| crystal | space group | system | functional | remark | result | measured |
|---|---|---|---|---|---|---|
| TeO2 | P212121 | (010) surface, 7.4 Å film | HSE06@PBE | - | calculated direct gap Eg,dir 4.449 eV | bulk TeO2 (alpha-TeO2 (paratellurite), P41212): smallest direct gap 3.79 eV (powder, diffuse reflectance spectroscopy) |
| tetragonal Al4CuRu | P4/mmm | - | DFT-PBE | - | cell length a 4.313 Å; unit-cell parameter c 5.432 Å | - |
| (010)-oriented orthorhombic TiHfN2 surface | Pmmn | 6.6 Å film | rev-vdW-DF2 | doubtful: it includes the strain energy of another functional's geometry | specific surface energy 1.86 J/m^2 | - |
| rhombohedral CdGeCl6 | R3 | - | SevenNet-l3i5+D3(BJ) (machine-learned potential) | - | lowest optical phonon frequency at Γ (imaginary shown as negative) 48.16 cm^-1 | - |
| (100)-oriented tetragonal AlIn2Sb3 surface | I-4m2 | 6.9 Å film | HSE06@PBE | - | calculated band gap Eg 0.66 eV | - |
| (10-10)-oriented trigonal GaInAl2O6 surface | P-3m1 | 10.9 Å film | DFT (LDA) | - | specific surface energy 1.35 J/m^2 | - |
| NiSn4 | Ccce | - | DFT-r2SCAN | - | calculated band gap Eg 0.00 eV | - |
| cubic Au | Fm-3m | - | WC | - | volume per atom 17.4 A^3/atom | volume 16.88 Å³/atom (293 K, diffraction) |
| K2Hg2BiSb | P-6m2 | neutral Bi vacancy, 24-atom cell, from the pure elements | MACE-MPA-0 (machine-learned potential) | - | formation enthalpy 0.52 eV | - |
| (100)-oriented orthorhombic GaInS2 surface | Pmn2_1 | 3.8 Å film | DFT-PBEsol | - | specific surface energy 0.26 J/m^2 | - |
| RbLuSe2 | R-3m | neutral Se vacancy, 28-atom cell | DFT-PBE | - | average displacement of first-nearest-neighbor atoms away from the defect site -0.008 Å; displacement d_max of the most displaced host atom 0.060 Å | - |
| monoclinic YMg4RbSb4 | P2/m | - | DFT-PBEsol | - | volume per atom 29.2 A^3/atom | - |
| Cu3TaSe2S2 | Cmm2 | - | DFT-PBE | - | maximum zone-centre vibrational frequency of the computational cell 399.3 cm^-1; ΔE_mix vs. P-43m Cu3TaS4 and P-43m Cu3TaSe4 -2.967 meV/atom | - |
| tetragonal Ca2Rb4CsAs3 | I4/mmm | - | PET-MAD-S 1.6+D3(BJ) (machine-learned potential) | - | volume per atom 35.8 A^3/atom | - |
| (110)-oriented cubic AlN surface | F-43m | 15.5 Å film | PBE0@PBE | - | valence band maximum below the vacuum level 6.97 eV | AlN (P63mc): ionisation energy 9.5 eV (air-exposed epitaxial film, unchanged after sputter and anneal, synchrotron ARUPS) |
| monoclinic AlAg | Pm | zinc substitutional on silver (Zn_Ag) (site 3 of 4), under +1.5% of biaxial strain in the (001) plane, 12.5% Zn | WC | doubtful: differences from other cells or methods may come from unequal k-meshes, smearings or other settings | average DOS within approximately ±0.4 eV of the Fermi level 0.347 states/eV per atom | - |
| Al3P2As | Imm2 | (010) surface, 17.6 Å film | MACE-MPA-0 (machine-learned potential) | - | specific surface energy 0.87 J/m^2 | - |
| (11-20)-oriented trigonal Zn2SSe surface | P3m1 | 5.9 Å film | DFT-PBE | - | average nearest-neighbour interatomic distance 2.334 Å; z_max − z_min of the slab's atomic positions 4.362 Å; shortest nearest-neighbor distance 2.269 Å | - |
| BiSbTe3 | - | neutral Te-on-Sb antisite in a sheet, 20-atom cell | r2SCAN+rVV10 | doubtful | electron work function 4.62 eV | - |
| Zn3Tl3AlGa2O12 | Cm | - | rSCAN | - | calculated band gap Eg 0.87 eV | - |
| HfZrCO | R3m | - | DFT-r2SCAN | - | calculated band gap Eg 0.00 eV | - |
| rhombohedral SrBaNF | R3m | - | HSE06@PBE | - | calculated band gap Eg 2.65 eV | - |
| orthorhombic CuTeBr | Fddd | two-dimensional structure, 2 layers | PBE+D3(BJ) | - | valence band maximum below the vacuum level 5.13 eV | - |
| monoclinic AlCl3 | C2/m | two-dimensional structure, 1 layer | PBE0@PBE | - | calculated direct gap Eg,dir 7.881 eV | - |